Calculated properties

## ordered ZnSe0.2Te0.8(11-20) surface (R3m), 8.5 Å film
r²SCAN results
⟨d_NN⟩: 2.540 angstrom
film thickness t from the outermost nuclear positions: 6.958 angstrom
shortest interatomic distance: 2.386 angstrom

## ordered Ba0.5Sr0.5Hf0.5Ti0.5O3 (F-43m)
PBE results
crystal density: 6.671 g/cc
⟨d_NN⟩: 2.180 angstrom
lattice parameter a: 8.168 angstrom
Ti–neighbour distance averaged over the 6 closest atoms: 1.990 angstrom
Hf–neighbour distance averaged over the 6 closest atoms: 2.094 angstrom

## ordered LaPd2As1.5P0.5 (Amm2)
LDA results
enthalpy of formation: -0.97 eV/atom

## demicheleite-(I) (bismuth sulfoiodide) (Pnma)
PBE+D3(BJ) results
theoretical max. energy gap near E_F: 1.726 eV
theoretical ε(lowest unoccupied) − ε(highest occupied): 1.726 eV
experimental value: band gap 1.5 eV (powder, room-temperature diffuse reflectance)

## Mo1 S1 Se1 (Cm), two-dimensional crystal, 2 layers
LDA results
remark: doubtful
EA: 4.14 eV

## Ag1 Co2 Cu1(010) surface (Cm), 6.5 Å film
EAM (force field) results
specific surface energy: 1.62 J m-2

## Al3 Fe2 Ni1 (P-3m1)
PBEsol results
remark: doubtful
average DOS within approximately ±0.4 eV of the Fermi level: 0.595 states/eV per atom

## yttrium niobate(001) surface (P2/c), 10.5 Å film
SCAN results
theoretical minimum vertical band gap: 3.961 eV
experimental value: bulk YNbO4 (C2/c): band gap 4.1 eV

## Ba1 Ir2 P2 (I4/mmm), neutral phosphorus monovacancy (V_P), 25-atom cell
PBEsol results
average DOS within approximately ±0.4 eV of the Fermi level: 0.443 states/eV per atom

## Cd2Hg3ZnSe3Te3 (Cm)
PBEsol results
enthalpy of formation: -0.30 eV/atom

## NiCoB2 (P21/m), (001) surface, 5.3 Å film
PBEsol results
specific surface energy: 2.61 J m-2

## ordered Sn0.25Ge0.5Si0.25O2 (Cmm2), neutral oxygen monovacancy (V_O) (next to 1 Ge, 1 O, 1 Si and 1 Sn), 24-atom cell
PBE results
average outward displacement of the defect's nearest neighbors: -0.213 angstrom
maximum atomic displacement in the host lattice: 0.767 angstrom

## B1 scandium monosulfide(001) surface, 12.9 Å film
r²SCAN results
average DOS within approximately ±0.2 eV of the Fermi level: 0.492 states/eV per atom

## RuSe2 (Pa-3)
MACE-MPA-0 (machine-learned potential) results
volume: 18.2 Å³/atom
experimental value: volume 17.41 Å³/atom (diffraction)

## Fe2 Pd1 Pt1(110) surface (Pmmm), 8.7 Å film
PBE results
WF: 4.78 eV

## Al1 As6 In5 (Pmm2)
r²SCAN results
crystal density: 5.297 g/cc
⟨d_NN⟩: 2.579 angstrom
lattice parameter a: 4.267 angstrom
unit-cell parameter b: 12.82 angstrom
cell parameter along the c axis: 6.022 angstrom
As–neighbour distance averaged over the 4 closest atoms: 2.614 angstrom

## GST(010) surface (Cm), 6.0 Å film
PBEsol results
EA: 3.86 eV

## Ti2GaAs3 (P-6m2), neutral Ti vacancy, 24-atom cell, from the pure elements
MS2 results
remark: doubtful: it includes the strain energy of another functional's geometry
ΔE_f: 2.43 eV

## P8 Th3 Y1 (Pm)
PET-OMat-S (machine-learned potential) results
volume: 21.1 Å³/atom

## zincblende hafnium carbide, neutral copper interstitial (Cu_i), 32-atom cell, C-rich
PBEsol results
ΔE_f: -0.95 eV

## vacancy-ordered double perovskite Cs2TeCl6 (Fm-3m), (111) surface, 18.7 Å film
HSE06 results
theoretical band gap E_g: 3.64 eV
experimental value: bulk Cs2TeCl6 (Fm-3m): optical gap 3.15 eV (powder, 300 K, UV-vis absorption)

## Se1 Te1(100) surface (C2), 5.6 Å film
PBEsol results
WF: 5.46 eV

## ordered Mg0.5Cd0.5Se(110) surface (I-42d), 8.5 Å film
PBE results
EA: 3.98 eV

## Cu2 Nb1 Ti1(100) surface (P2/m), 9.6 Å film
PBEsol results
specific surface energy: 2.37 J m-2

## C2 Mo1 Ta1(11-20) surface (P-6m2), 7.4 Å film
r²SCAN results
WF: 4.19 eV

## tin dioxide, slab cut parallel to the (001) plane, about 8 Å thick, with Si for the outermost Sn
PBEsol results
E_vac − E_VBM: 7.73 eV

## Au3 Cu1 Ni2 Sn2 (Amm2), zinc incorporated on the copper sublattice (Zn_Cu), 1 in 4
PBEsol results
lattice parameter a: 4.106 angstrom
unit-cell parameter b: 5.699 angstrom
cell parameter along the c axis: 11.19 angstrom
average distance from the dopant site to its 10 nearest neighbors: 2.670 angstrom
volume change per atom: 0.686 %

## cadmium sulfide, slab cut parallel to the (11-20) plane, about 8 Å thick, with Te for the outermost S
BLYP results
E_vac − E_VBM: 5.34 eV

## Al3V3N8 (R3), Sn substituting for Al, 1 in 6
SevenNet-l3i5 (machine-learned potential) results
substitution energy: 2.84 eV

## lead chloride (Fm-3m)
LDA (VWN) results
theoretical minimum vertical band gap: 3.742 eV
experimental value: PbCl2 (orthorhombic, Pnma): band gap 4.86 eV (5 K, from n=1 and n=2 excitons, assumed hydrogenic, exciton series)

## alpha-vanadium pentoxide, two-dimensional crystal, 2 layers
HSE06 results
E_vac − E_VBM: 9.83 eV

## NaAgO (F-43m), (110) surface, 5.9 Å film
PBEsol results
⟨d_NN⟩: 2.141 angstrom
film thickness t from the outermost nuclear positions: 4.378 angstrom
shortest interatomic distance: 2.016 angstrom